DFT results

AlCrO3 (space group R32) | hybrid DFT (HSE06) | calculated least direct gap 5.13 eV
Ni(BF4)F (space group P-1) | r2SCAN+U+rVV10 | net magnetic moment 0.00 μB per atom
hexagonal Dy2O3 | r2SCAN+rVV10 | shear modulus 59 GPa | Young's modulus 157 GPa [measured: Dy2O3 (Ia-3): shear modulus = 65 GPa (ceramic, 298 K, extrapolated to zero porosity), Young's modulus = 160 GPa (ceramic)]
Hf9Zr12N22 (space group P3m1) | DFT (r2SCAN) | formation energy -1.90 eV per atom
GaAl3O6 (space group R3) | DFT (r2SCAN) | density 4.67 g/cm³ | energy above competing phases 10 meV/atom | cohesive energy 6.06 eV/atom
Ag4Ru4O13 (space group P2/c), compare: elements | DFT-LDA | volume in LDA 11.58 Å³ per atom | formation energy in LDA -0.873 eV per atom | largest moment on an atom in LDA 0.00 μB
LiBaH3 (space group Pm-3m) | DFT (r2SCAN) | volume 12.8 Å³ per atom
GaZr4N4 (space group P4mm), anion: N | DFT (r2SCAN) | energy of hydrolysis to NH3 -1.53 eV per H₂O
AcPd2Pb (space group Pmma) | DFT (r2SCAN) | formation energy -0.77 eV per atom
β-K2SO4-type Tl2SeO4 | DFT (r2SCAN) | formation energy -0.91 eV per atom [measured: formation enthalpy = -0.9414 eV/atom (298.15 K, solubility measurements)]
SrAgAs (space group P63/mmc) | r2SCANh | volume 24.8 Å³ per atom [measured: volume = 24.55 Å³/atom (diffraction)]
MoSn16Ge15Si31As (space group P1) | DFT (r2SCAN) | net magnetic moment 0.00 μB per atom
Zn5S3F4 (space group C2221) | an optimally tuned hybrid (PBE-based, with a spin-orbit correction) | calculated excess of the least direct gap over the band gap, by the optimally tuned hybrid 0.00 eV
CuBSe2 (space group P-4m2) | r2SCAN+rVV10 | bulk modulus 100 GPa
Zn15RhTe16 (space group I-43m) | r2SCAN+rVV10 | volume 28.1 Å³ per atom
Mn3Ge2O(PO4)6 (space group R-3), (0001) facet, on: anion | r2SCAN+U | adsorption energy of H on an anion -3.28 eV